First-principles data

Calculations on AlGaN2 (11-20) (P3m1, #156) (9.4 Å thick film) with PBEsol yield an electron affinity of 3.5 eV.
Calculations on AlAuNi2Sb2 (11-20) (R3m, #160) (8.3 Å thick film) with PBEsol (remark: doubtful) yield a D(E) averaged from about 0.2 eV below to about 0.2 eV above EF of 0.577 states/eV per atom.
With PBE, we obtain for substitutional vanadium on the titanium site in PX-phase TiPbO3 (12.5% V-doped) a total spin magnetic moment of the cell of 1 Bohr magnetons.
With PW91, we obtain for a slab cut parallel to the (111) plane of Mo (around 13 Å in thickness) a work function φ of 4.0 eV.
With PBEsol, we obtain for TaC (110) (F-43m, #216) (17.0 Å thick film) a work function φ of 4.1 eV. Experiment gives TaC (Fm-3m) a work function of 3.93 eV (298 K).
With revPBE, we obtain for NaH (110) (Fm-3m, #225) (3.4 Å thick film) an electron affinity of 1.2 eV.
Calculations on AuPd (11-20) (R-3m, #166) (5.7 Å thick film) with EAM (force field) yield a surface energy of 1.4 J/m^2.
With PBEsol+D3(BJ), we obtain for GaAs a theoretical largest energy gap near the Fermi level of 0.448 eV and a theoretical energy of the lowest unoccupied state relative to the highest occupied state of 0.448 eV. As measured, GaAs (F-43m) has a band gap of 1.43 eV (bulk).
Calculations on Zr2HfN3 (001) (I4/mmm, #139) (20.6 Å thick film) with r2SCAN yield a work function φ of 2.0 eV.
With PBEsol, we obtain for a neutral iridium vacancy in Ir3CaSrO8 (R3m, #160) (calculated in a cell of 26 atoms) a D(E) averaged from about 0.4 eV below to about 0.4 eV above EF of 0.613 states/eV per atom.
With PBE, we obtain for Cd3F2Br3Cl (Fmm2) an electron effective mass of 0.28 m₀.
Calculations on Mn2Mg2N (P4/mmm, #123) with PBE (remark: not the ground state) yield a lattice constant a of 4.343 Å and a lattice parameter c of 3.665 Å.
Calculations on a sheet of BiSbSe3 with PBEsol yield an ionization potential (IP) of 5.6 eV.
With PBEsol, we obtain for NiPtCo2 (Pmmm, #47) an E_form of 0.0 eV per atom.
Calculations on Ta3CN2 (Amm2, #38) with PBEsol yield a D(E) averaged from about 0.4 eV below to about 0.4 eV above EF of 0.228 states/eV per atom.
Calculations on PtTiSi2 (100) (Pmn21, #31) (4.0 Å thick film) with PBE yield a work function φ of 4.6 eV.
Calculations on ZrS2 (001) (P21/c, #14) (12.4 Å thick film) with PBE yield an ionization potential (IP) of 5.5 eV. In the lab, ZrS2 (P-3m1) shows an ionisation energy of 6.9 eV (single crystal, (001) face, photoemission threshold).
With PBEsol, we obtain for the (001) surface of RhO2 (P42/mnm) (4.6 Å film) a D(E) averaged from about 0.2 eV below to about 0.2 eV above EF of 1.030 states/eV per atom.
Calculations on AuCa3 (Pnma, #62) with LDA (VWN) yield a D(E) averaged from about 0.4 eV below to about 0.4 eV above EF of 0.860 states/eV per atom.
With PBEsol, we obtain for Si6CN7 (Pm, #6) (widely separated impurity pair) a lattice constant a of 7.665 Å, a lattice parameter b of 5.895 Å, a lattice parameter c of 7.658 Å and a closest separation of the C atom pair of 5.123 Å.
With PBE, we obtain for a neutral Pb vacancy in Pb2TiNbO6 (P4/mmm) (30-atom cell) (remark: doubtful: the average over energy may be far from the value at the Fermi level itself, and can even change the other way) a D(E) averaged from about 0.4 eV below to about 0.4 eV above EF of 0.134 states/eV per atom.
With MACE-MPA-0+D3(BJ) (machine-learned potential), we obtain for ScSiGeNbO8 (I-4m2, #119) a GH of 78.46 GPa, an isotropic Young's modulus in the Voigt–Reuss–Hill (VRH) scheme of 208.9 GPa, a C11 of 350.0 GPa, a C12 of 95.37 GPa, a C13 of 141.3 GPa and a C33 of 415.6 GPa.
With PBEsol, we obtain for L12 PdCo3 a total magnetic moment per atom of 1.4 μ_B/atom.
Calculations on HfSiC2 (11-20) (R3m, #160) (9.9 Å thick film) with HSE06@PBE yield an electron affinity of 2.6 eV.